Computed values

Compound; Space group; Case; measured; Theory; Remark; Result
SnGeBi4Te8; P-1; 2D sheet, layer count 1; -; rVV10; -; VBM depth below vacuum 5.16 eV
SrCaTi2O6; I-42m; (100) slab, 10.8 Å thick layer; -; rigid-ion Morse (force field); -; surface energy σ 1.58 J/m^2
SnSSe; P3m1; P_Se defect (site 1 of 5), P doping level: 6.67%; -; SCAN; doubtful: the moment doesn't fit the electron count, so bands are partly filled on this k-mesh; "total spin moment per cell 0.753 μB; maximum local spin moment 0.116 μB"
rock-salt sodium fluoride; Fm-3m; -; shear modulus 31.16 GPa (NaCl structure, polycrystal, 298 K, Voigt-Reuss-Hill average of single-crystal constants, from single-crystal elastic constants), Young's modulus 76 GPa, C11 97 GPa (cubic, single crystal, 298 K), C12 23.8 GPa (cubic, single crystal), C44 28.1 GPa (rocksalt), Poisson's ratio 0.24; PET-MAD-S 1.6 (machine-learned potential); -; "VRH shear modulus G 34.13 GPa; Young's modulus E in the Hill approximation 84.46 GPa; elastic stiffness c11 118.9 GPa; elastic stiffness c12 20.85 GPa; elastic stiffness c44 26.69 GPa; polycrystalline Poisson's ratio ν (Hill average) 0.237"
LiGaTe2 (lithium gallium ditelluride); R3m; neutral V_Te defect (next to 1 Ga and 3 Li), 28-site supercell; -; DFT-LDA; -; N(E) within ~0.4 eV of EF 0.066 states/eV per atom
BaMn2As2 (barium manganese arsenide); I4/mmm; Sr_Ba defect, 1 out of 5; -; DFT (PBEsol); -; substitutional energy 0.22 eV
GeHfO4; P6_3mc; As_O defect (site 1 of 2), 1 out of 24; -; r2SCAN+D3(BJ)-ATM; -; "total spin moment per cell 1 μB; maximum local spin moment 0.335 μB"
Cs2PdCl4 (caesium tetrachloropalladate(II)); P4/mmm; -; volume 36.76 Å³/atom (diffraction); PET-OMAD-S (machine-learned potential); -; mean atomic volume 35.9 Å³ per atom
AsVO4; Cmcm; -; -; HSEsol; -; total magnetic moment per atom 0.33 μB per atom
HfSc3Ga2Al2; C2/m; -; -; DFT (PBE); -; "D_calc 5.537 g cm⁻³; ⟨dNN⟩ 2.954 angstrom; cell parameter a 10.07 angstrom; b 6.178 angstrom; lattice constant c 6.168 angstrom; β (conventional cell) 127.6 degrees"
BiVS2Se2; Pm; 2D sheet, 2L; -; SCAN; -; E_vac − EF 5.62 eV
Cd3Hg3Se2Te4; P1; Ag substituting for Hg (site 1 of 3), 1 in 6; -; DFT (PBEsol); -; substitutional energy 0.55 eV
AgBiO3 (silver bismuthate); R-3; -; -; r2SCAN meta-GGA; -; ΔEf -0.66 eV atom⁻¹
3R-copper indium oxide; -; (10-10) slab, 4.8 Å thick layer; -; DFT (PBEsol); -; E_vac − EF 5.41 eV
MgO; P42/mnm; neutral O vacancy, 32-atom cell, Mg-rich; -; revTPSS; doubtful: it includes the strain energy of another functional's geometry; ΔEf 0.77 eV
PtNi3Si4; R3; neutral Si_Pt defect, relative to the pure elements, supercell of 32 atoms; -; r2SCAN meta-GGA; -; ΔEf 3.02 eV